Simulation summary

* purple gold (AuAl$_{2}$), under 12 GPa: rev-vdW-DF2 volume 17 Å³ per atom; vs observed: AuAl2 (Fm-3m) at ambient pressure: volume 18.00 Å³/atom (diffraction)
* Pd2GeSi (space group Pmc21): PET-OMAD-S (machine-learned potential) volume 15 Å³ per atom
* Zr (space group Fm-3m): PBE volume 23 Å³ per atom; vs observed: Zr (Im-3m): volume 23.72 Å³/atom (diffraction)
* tetragonal tungsten trioxide (space group P4/nmm): rev-vdW-DF2 volume 14 Å³ per atom; vs observed: volume 13.83 Å³/atom (diffraction)